Computed values

At the MACE-MPA-0 (machine-learned potential) level, 4H-SiC (pressure: 9 GPa) shows an atomic volume of 10.2 Å³ per atom. In experiments on SiC (51-layer polytype, R3m) at ambient pressure, the volume is 10.34 Å³/atom (diffraction).
At the PBE+U level, Mn₂Co₃NiO₆ (manganese cobalt nickel oxide) (space group C2/m, monoclinic) shows a net spin moment of 0.25 μB per atom.
According to DFT-PBE, GaAlS3 (space group R32) has a heat of formation of -0.75 eV atom⁻¹.
According to PET-MAD-S 1.6 (machine-learned potential), Sn₄S₇Se (space group R3m, rhombohedral) has a heat of formation of -0.51 eV atom⁻¹.
According to PBE+SOC, face-centered cubic Ag has an average electron speed at the Fermi level of 14.18 10⁵ m/s, a Voigt–Reuss–Hill shear modulus of 26.99 GPa, a Hill Young's modulus EH of 73.67 GPa, an elastic stiffness c11 of 106.2 GPa, an elastic stiffness c12 of 82.96 GPa and an elastic stiffness c44 of 46.88 GPa. In experiments on it, the shear modulus is 28 GPa (approximate), the Young's modulus is 75.8 GPa (298 K), the C11 is 124 GPa (fcc, 298 K), the C12 is 93.4 GPa (fcc, 298 K) and the C44 is 46.1 GPa.
At the DFT-PBEsol level, the Pt-Cu-Pb compound Pt₂CuPb (space group Fm-3m, cubic) (using the Pt₂CuHg cell parameters) shows a density of states within about 0.2 eV of the Fermi energy of 0.476 states/eV per atom and an average electron speed at the Fermi level of 7.729 10⁵ m/s.
According to DFT-PBEsol, Heusler AlMn₂V (remark: doubtful) has a lattice constant a of 5.742 Å, a calculated density of 6.590 g/cc and an average nearest-neighbor distance of 2.486 Å. In experiments on it, a = 5.875 Å (L21).
According to DFT-PBE, InGaTe₂ (indium gallium telluride) (space group I4/mcm, tetragonal) (+3.6% (001) biaxial strain) has an atomic volume of 32.7 Å³ per atom.
At the DFT-PBEsol level, Nb₂CO (space group P-6m2, hexagonal) shows an atomic volume of 11.1 Å³ per atom.
According to SevenNet-0 (machine-learned potential), AuCoAs (gold cobalt arsenide) (space group P-62m, hexagonal) (remark: doubtful: it relaxed to a cell whose proportions differ from the given one's by over 8%) has a lowest optical phonon frequency at Γ (imaginary shown as negative) of -94.28 1/cm.
At the DFT-PBE level, PbGeSi4 (space group Imm2) (remark: doubtful: so small a gap may close between the k-points) shows a calculated E_gap of 0.05 eV.
According to HSE06@PBE, PbSnS₂ (lead tin sulfide) (space group P2₁/c, monoclinic) has a calculated E_gap of 1.39 eV. When PbSnS2 (Pnma) is measured, the optical gap is 1.05 eV.
According to DFT (LDA), Al₃PAs₂ (space group P3m1, trigonal) (+3% shear deformation between [11-20] and [0001]) has an electron effective mass of 0.32 m0.
According to WC, Ca2PbSnO6 (space group Pmm2) (remark: doubtful: it includes the strain energy of another functional's geometry) has a heat of formation of -1.90 eV atom⁻¹.
At the DFT-PBEsol level, a sheet of BiSbTe₃ (ε_biax = +3% in plane) shows an E_vac − E_VBM of 5.33 eV.
According to GFN1-xTB (tight binding), Al₄NPAs₂ (space group I-4, tetragonal) has a bulk modulus B0 of 74 GPa.